{"formula": "HgCdTeS", "sg": "Pmc21", "xc": "HSE", "theoretical min. direct gap [eV]": 0.68}
{"formula": "magnesium metastannate", "sg": "Cmcm", "xc": "HSE", "theoretical min. direct gap [eV]": 3.89, "theoretical band gap including spin-orbit coupling [eV]": 3.82, "lab value": "MgSnO3 (phase not stated): optical gap = 3.38 eV (film, direct allowed, spray-deposited from 1:1 Mg:Sn solution, annealed at 500 C, Tauc plot)"}
{"formula": "Sr5Au2O8", "sg": "I4/mmm", "xc": "r²SCANh", "theoretical min. direct gap [eV]": 2.65, "theoretical band gap including spin-orbit coupling [eV]": 2.62, "crystallographic density Dx [g/cm3]": 7.11, "decomposition energy (negative if stable) [meV/atom]": -34}
{"formula": "barium ditelluride", "sg": "I4/mcm", "xc": "HSE", "theoretical min. direct gap [eV]": 1.95}
{"formula": "thallium cadmium triiodide", "sg": "Pnma", "xc": "HSE", "theoretical min. direct gap [eV]": 3.06, "theoretical band gap including spin-orbit coupling [eV]": 2.71}
{"formula": "ordered RbSe0.5S0.5", "sg": "Cmcm", "xc": "HSE", "theoretical min. direct gap [eV]": 2.04, "theoretical band gap including spin-orbit coupling [eV]": 2.03}
{"formula": "ordered Mg0.75Cd0.25Se", "sg": "Pmn21", "xc": "r²SCAN", "theoretical min. direct gap [eV]": 2.73}
{"formula": "ordered CuGa0.5Al0.5Te2", "sg": "I-4", "xc": "HSE", "theoretical min. direct gap [eV]": 1.71, "theoretical band gap including spin-orbit coupling [eV]": 1.37, "lab value": "CuGa0.5Al0.5Te2 (alloy, I-42d): band gap = 1.42 eV (nanostructure)"}
{"formula": "CaNi2F6", "sg": "Pbcn", "xc": "HSE", "theoretical min. direct gap [eV]": 6.29}
{"formula": "Cd2P2Se6", "sg": "R-3", "xc": "HSE06+D3", "theoretical min. direct gap [eV]": 2.53, "theoretical band gap including spin-orbit coupling [eV]": 2.28, "crystallographic density Dx [g/cm3]": 5.39, "decomposition energy (negative if stable) [meV/atom]": -93, "lab value": "band gap = 2.28 eV (rhombohedral), density = 5.12 g/cm³ (rhombohedral, experimental density)"}
{"formula": "Ge3As2P", "sg": "C2/m", "xc": "HSE", "theoretical min. direct gap [eV]": 1.40}
{"formula": "TbPO4", "sg": "I41/amd", "xc": "HSE", "remark": "4f levels left out", "theoretical min. direct gap [eV]": 7.98, "theoretical band gap including spin-orbit coupling [eV]": 7.86}
{"formula": "thortveitite-type calcium pyroarsenate", "sg": "C2/m", "xc": "HSE", "theoretical min. direct gap [eV]": 5.76, "theoretical band gap including spin-orbit coupling [eV]": 5.76, "crystallographic density Dx [g/cm3]": 3.56, "decomposition energy (negative if stable) [meV/atom]": -17}
{"formula": "scheelite-type strontium molybdate", "sg": "I41/a", "xc": "HSE", "theoretical min. direct gap [eV]": 5.16, "theoretical band gap including spin-orbit coupling [eV]": 5.15}
{"formula": "LaAsOS2", "sg": "P4/nmm", "xc": "HSE", "theoretical min. direct gap [eV]": 0.81, "theoretical band gap including spin-orbit coupling [eV]": 0.74}
{"formula": "Bi2GeSe4", "sg": "R3m", "xc": "HSE", "theoretical min. direct gap [eV]": 0.46, "theoretical band gap including spin-orbit coupling [eV]": 0.00}
{"formula": "Mg2CdSe3", "sg": "Cc", "xc": "r²SCAN", "theoretical min. direct gap [eV]": 2.46}
{"formula": "Zn3Al2Te6", "sg": "C2", "xc": "r²SCAN+rVV10", "theoretical min. direct gap [eV]": 1.96}
{"formula": "Bi5CuS8", "sg": "C2", "xc": "HSE", "theoretical min. direct gap [eV]": 0.83, "theoretical band gap including spin-orbit coupling [eV]": 0.32}
{"formula": "Ca2PO3N", "sg": "Pnma", "xc": "HSE", "theoretical min. direct gap [eV]": 5.48}
{"formula": "La2MgGeO6", "sg": "R-3", "xc": "HSE", "theoretical min. direct gap [eV]": 6.12}
{"formula": "palmierite-type strontium orthophosphate", "xc": "HSE", "theoretical min. direct gap [eV]": 7.70, "theoretical band gap including spin-orbit coupling [eV]": 7.53}
{"formula": "corundum-type indium(III) sulfide", "xc": "HSE", "theoretical min. direct gap [eV]": 1.72, "lab value": "In2S3 (β, I41/amd): smallest direct gap = 2.03 eV (300 K, optical)"}
{"formula": "ordered Ba0.5Ca0.5In2Se4", "sg": "Fddd", "xc": "HSE", "theoretical min. direct gap [eV]": 2.55, "theoretical band gap including spin-orbit coupling [eV]": 2.44, "crystallographic density Dx [g/cm3]": 5.01, "decomposition energy (negative if stable) [meV/atom]": 9}